Fe substituting for Cd in CdP2 (Pna21) (12.5% Fe) was studied in r2SCAN, where its net spin magnetic moment per cell equals 4 μB and its maximum local spin moment equals 3.293 μB.

Within HSE06, Cr1 In1 O3(100) (Pnma, No. 62) (8.0-Å-thick slab) (remark: not the ground state) is found to have a maximum local spin moment of 2.584 μB.

Within HSE06, a neutral Cu monovacancy in Al1 Cu1 Ni1 Pt1 (Pmmm, No. 47) (vs. pure elements, 32 atoms/cell) (remark: doubtful: it includes the strain energy of another functional's geometry) is found to have a formation energy E_f of 1.50 eV.

Within HISS, a (001)-oriented slab of iron arsenide (FeAs) (thickness: approx. 9 Å) (remark: not the ground state) is found to have a magnetic moment per atom of 1.17 μB per atom.

Within LDA, a neutral Ti interstitial in Cd2SnO4 (Pbam) (28-atom cell) is found to have a calculated largest gap near EF of 0.608 eV and a calculated energy gap between occupied and unoccupied states of 0.036 eV.

Substitutional Mn in fcc copper (6.25% Mn-doped) was studied in r2SCAN, where its DOS within ~0.4 eV of EF equals 0.315 states/eV per atom, its spin polarization near EF equals -11.14 %, its net spin magnetic moment per cell equals 4.269 μB and its maximum local spin moment equals 3.958 μB.

C1 Cr1 Na3 O7 Si1 (P21/m, No. 11) was studied in PBEsol, where its magnetic moment per atom equals 0.23 μB per atom.

NbAs2 (C2/m) was studied in PBEsol, where its mean atomic volume equals 17.7 Å3/atom. Experimentally, it has a volume of 18.01 Å³/atom (295 K, diffraction).

Within r2SCAN, a neutral Ti self-interstitial in manganese hexafluorotitanate (MnTiF6) (R-3, No. 148) (calculated in a cell of 32 atoms) is found to have a net spin magnetic moment per cell of 24 μB and a maximum local spin moment of 4.400 μB.

Ba2 O9 V3 (P21, No. 4) was studied in r2SCAN, where its formation enthalpy equals -2.96 eV/atom.

The (11-20) surface plane of barium zirconate (BaZrO3) (R-3c, No. 167) (11.8-Å-thick slab) was studied in HISS, where its calculated band-gap energy equals 5.82 eV. Measurements on bulk BaZrO3 (perovskite, Pm-3m) find a band gap of 5.0 eV (powder, optical spectroscopy).

Within rev-vdW-DF2, Bi substituting for Cd in Cd2 P1 Sb3 Sn2 (C2, No. 5) (8.33% Bi-doped) is found to have a calculated energy gap between occupied and unoccupied states of 0.000 eV.

Ba8 Bi4 Ca1 N4 Sr3 (I4/mmm, No. 139) was studied in PBEsol, where its mixing energy relative to Ba2SrNBi and Ba2CaNBi in the P4/mmm structure equals 0.428 meV/atom.

A neutral Si vacancy in MgMnSi (P4/nmm) (24-atom cell, from the pure elements) was studied in LDA (remark: doubtful: it includes the strain energy of another functional's geometry), where its formation energy E_f equals 2.74 eV.

Fe6 Ge4 Zr1(0001) (R-3m, No. 166) (6.6-Å-thick slab) was studied in r2SCAN (remark: not the ground state), where its maximum local spin moment equals 2.965 μB.

In2 Ir2 La1 (I4/mmm, No. 139) was studied in HSEsol+SOC, where its calculated band-gap energy equals 0.00 eV.

A (110)-oriented slab of molybdenum phosphide (MoP) (thickness: approx. 8 Å) was studied in HSE06, where its calculated band-gap energy equals 0.00 eV.

Within r²SCANh, Al substituting for B in B2 Ba1 O6 V1 (R-3, No. 148) (site fraction 1/8) (remark: doubtful) is found to have a calculated largest gap near EF of 1.757 eV.

A neutral Bi vacancy in NiBiAsO5 (P-1) (32-atom cell, from the pure elements) was studied in TM (remark: doubtful: it includes the strain energy of another functional's geometry), where its formation energy E_f equals 5.00 eV.

N6 Ru1 Ti3 Zr2(010) (C2/m, No. 12) (9.2-Å-thick slab) was studied in r²SCAN+D3(BJ), where its specific surface energy equals 2.98 J/m2.

Neutral antisite N on the Ga sublattice in Ga1 Hf4 N2 (P21/m, No. 11) (calculated in a cell of 28 atoms) was studied in vdW-DF2, where its DOS within ~0.4 eV of EF equals 0.331 states/eV per atom.

Ba substituting for Sr (14-fold site) in Al6 Sr5 (P-6m2, No. 187) (site fraction 1/20) was studied in OFR2, where its DOS within ~0.4 eV of EF equals 0.586 states/eV per atom.

Mg2 Pb6 S1 Se2 Te5 (P1, No. 1) was studied in MACE-MPA-0 (machine-learned potential), where its mean atomic volume equals 31.7 Å3/atom.

An ultrathin sheet of ordered SnS0.5Se0.5 (Pmc21, No. 26) (1-layer slab) was studied in r²SCAN+rVV10, where its cleavage energy Ecl equals 0.51 J/m2.

Within SevenNet-l3i5 (machine-learned potential), ordered Cd0.2Zn0.8Te (Cm, No. 8) is found to have a GH of 17.64 GPa, a Young's modulus E in the Hill approximation of 46.48 GPa, a Voigt-Reuss-Hill Poisson ratio ν_VRH of 0.318, a polycrystalline longitudinal elastic wave velocity vl of 3.481 km/s, an isotropic aggregate VS of 1.799 km/s and a θD from the mean sound velocity of 191.2 K.

Sn substituting for Si (site 3 of 3) in ordered PdGe0.25Si0.75 (Pm, No. 6) (site fraction 1/12) was studied in TM (remark: doubtful: it includes the strain energy of another functional's geometry), where its substitutional energy equals 0.23 eV.

Within HISS, a neutral Te monovacancy in a sheet of S1 Te1 W1 (calculated in a cell of 48 atoms) (remark: doubtful) is found to have an ionization potential (IP) of 6.31 eV.

Al2 As1 Ge2 P1 Sr4 (Pm, No. 6) was studied in r2SCAN, where its CBM effective mass equals 0.43 m_0.

Zr substituting for Hf in Mg2Hf2Pt3 (R-3m) (1 in 8) was studied in r2SCAN, where its substitutional energy equals 0.07 eV.

Within r²SCAN+SOC, Ir5 Rh4(001) (I4/mmm, No. 139) (3.8-Å-thick slab) (remark: doubtful: it includes the strain energy of another functional's geometry) is found to have a specific surface energy of 2.88 J/m2.

Au3 In1 Sc4(11-20) (R-3m, No. 166) (4.8-Å-thick slab) was studied in HSE06, where its DOS within ~0.2 eV of EF equals 0.759 states/eV per atom.

Cr1 Pt3(0001) (P63/mmc, No. 194) (11.2-Å-thick slab) was studied in r2SCAN, where its calculated band-gap energy equals 0.00 eV.